formula, symmetry, case, theory, remark, result, expt.
K2SnGeBr6, R3, -, r2SCAN, doubtful: this method may have relaxed the cell to another structure than the given one, volume per atom 38.0 Å³/atom, -
LiAg₃TiSe₂S₂, Cmm2, -, PBEsol, -, heat of formation -0.65 eV atom⁻¹, -
AgTl₂AlF₆, Fm-3m, -, WC, without LO-TO splitting, highest-frequency Γ mode without LO–TO splitting 559 cm⁻¹, -
LaAlSeS, Pm, -0.8% biaxial strain in the (001) plane, HISS, -, volume per atom 23.4 Å³/atom, -
Zr₂Si₃C₅, Imm2, at the lattice parameters of Ti₂Si₃C₅, HSE06, -, calculated Eg 1.14 eV, -
zinc-blende cobalt mononitride, -, P = 9 GPa, WC, -, average DOS within approximately ±0.2 eV of the Fermi level 0.697 states/eV per atom; average Fermi velocity 5.088 10⁵ m/s, -
Cs3LuBrCl5, P1, -, HSE06, doubtful, hole effective mass (harmonic mean over directions) 3.971 m_0, -
ZrNi₂P₂, I4/mmm, -, PBEsol, -, average DOS within approximately ±0.2 eV of the Fermi level 0.378 states/eV per atom; orientationally averaged unscreened plasma frequency 4.131 eV; unscreened plasma energy in the basal plane 4.101 eV; Drude plasma energy ħω_p along the c axis 4.189 eV; ρ × λ (directional average) 14.04 10⁻¹⁶ Ω m²; basal-plane resistivity scaling figure of merit (ρ0λ) 14.65 10⁻¹⁶ Ω m², -
MgSb₂, Pna2₁, -, PET-OMat-S (machine-learned potential), -, volume per atom 36.8 Å³/atom, -
Mg₂CdZnSe₄, P-42m, -, SevenNet-0 (machine-learned potential), -, bulk elastic modulus 48 GPa, -
CaAgGaSe₂S, P1, -, r2SCAN, -, calculated lowest direct band-gap energy E_dir 1.816 eV, -
α-BiB3O6, C2, -, HSE06, -, calculated Eg 5.27 eV, band gap = 4.55 eV (single crystal)
A-gadolinium oxide, -, -, PBEsol, -, magnetization M 2.80 μ_B/atom, -
Mg₂CdZnTe₄, R3m, -, PBEsol, -, softest optical mode frequency at q = 0 (negative if unstable) 23.31 cm⁻¹, -
Sr₂GeSe₄, P2₁/m, -, vdW-DF2, -, volume per atom 31.2 Å³/atom, Sr2GeSe4 (Ama2): volume = 28.70 Å³/atom (diffraction)
CaCl2-type germanium dioxide, -, P = 4.5 GPa, r2SCAN, -, calculated Eg 2.74 eV, "GeO2 (rutile, P42/mnm) at ambient pressure: band gap = 4.6 eV (single crystal, spectroscopic ellipsometry)"